C18H8N4O2 [C2/m, No. 12], at p = 4 GPa
functional: HSE06+D3
volume: 8.5 Å³ per atom
experimental value: C18H8N4O2 (C2/m) at ambient pressure: volume 10.04 Å³/atom (296 K, diffraction)

sulphur (S) [C2/c, No. 15]
functional: r2SCAN+D3(BJ)
volume: 24.5 Å³ per atom
experimental value: volume 25.31 Å³/atom (163 K, diffraction)

TiNb3Pd12 [P-3m1]
functional: r²SCAN
volume: 15.2 Å³ per atom

VKN2 [Fd-3m, No. 227]
functional: r2SCAN+SOC
volume: 17.3 Å³ per atom

Ga6Al2Se5S3 [P3m1], at 2 GPa
functional: r2SCAN+D3(BJ)
volume: 22.1 Å³ per atom

Ga4Pd2Sc [R-3m, No. 166], +2% [11-20] uniaxial strain
functional: r²SCAN
volume: 16.8 Å³ per atom

TiCa2O4 [P4122, No. 91], +1.5% [001] uniaxial strain
functional: HSE
volume: 13.6 Å³ per atom

GeI3F [Pnma, No. 62], at p = 4.5 GPa
functional: rVV10
volume: 29.5 Å³ per atom

CsIF2 [R-3m, No. 166]
functional: r²SCAN
volume: 32.8 Å³ per atom

Bi2InSe4 [Pbam, No. 55]
functional: GGA-PBEsol
volume: 26.5 Å³ per atom

C3H3IN2O3 [P21/m]
functional: r2SCAN+rVV10
volume: 12.6 Å³ per atom

PtSi2 [C2/m]
functional: PET-OMat-S (machine-learned potential)
volume: 16.0 Å³ per atom

Ba3Mg2Cu2As4 [P-3m1], +2% uniaxial strain along [11-20]
functional: HSE
volume: 26.3 Å³ per atom

ZrSn2HfS8 [C2/m, No. 12]
functional: GGA-PBEsol
volume: 22.9 Å³ per atom

tantalum digermanide (TaGe2) [P4/nmm, No. 129]
functional: HSE
volume: 16.8 Å³ per atom
experimental value: TaGe2 (P6222): volume 15.79 Å³/atom (diffraction)

LaCu3O4 [Pm-3n], at 8 GPa
functional: GGA-PBEsol
volume: 11.1 Å³ per atom

Ta6Sn2As [P-62m]
functional: HSEsol
volume: 17.9 Å³ per atom

ZnPbTe2 [R3m, No. 160], (0001) plane strained biaxially by -1%
functional: HSE06+D3
volume: 34.8 Å³ per atom

HgAuSc [P4/mmm, No. 123]
functional: r²SCAN
volume: 19.8 Å³ per atom

ZnPd2Ba [Pmmn, No. 59]
functional: r²SCAN
volume: 23.5 Å³ per atom

ZnNi4U [F-43m, No. 216], (001) plane strained biaxially by +1.6%
functional: r²SCAN
volume: 13.2 Å³ per atom

SnAuZr [Pnma, No. 62]
functional: r²SCAN
volume: 20.7 Å³ per atom

CaSrBa2S4 [Cmmm, No. 65]
functional: r²SCAN
volume: 29.6 Å³ per atom

CsRbCu4As2 [Pmm2]
functional: MACE-MPA-0 (machine-learned potential)
volume: 24.9 Å³ per atom

HfTa3Nb4 [Cmmm]
functional: r²SCAN
volume: 18.5 Å³ per atom

carborundum (SiC) [P-4m2, No. 115]
functional: MS2
volume: 10.5 Å³ per atom
experimental value: SiC (R3m): volume 10.33 Å³/atom (diffraction)

Rh2AgGe [P4/mmm], P4/mmm order with 33% unlike pairs
functional: GGA-PBEsol
volume: 14.4 Å³ per atom

Ti4CuNi [P4/mmm]
functional: HSE
volume: 14.9 Å³ per atom

Mo6Nb [Fmmm, No. 69]
functional: PET-OMAD-S (machine-learned potential)
volume: 15.6 Å³ per atom

Hf2Zr2RuRh3 [Pm], Amm2 order with 40% unlike pairs
functional: GGA-PBEsol
volume: 17.3 Å³ per atom

AlAgPtCu [F-43m, No. 216]
functional: r2SCAN-L
volume: 14.9 Å³ per atom

Sr2MnO3 [C2/c]
functional: GGA-PBEsol
remark: not the ground state
volume: 15.2 Å³ per atom